Crystal & Case & Theory & Calculated band gap [eV] & experimental value \\
\hline
ferroelectric NaNO$_{2}$(010) slab & slab thickness = 5.4 Å & LAK & 2.99 & bulk NaNO2 (Imm2): optical gap 3.14 eV (293.15 K, optical absorption edge) \\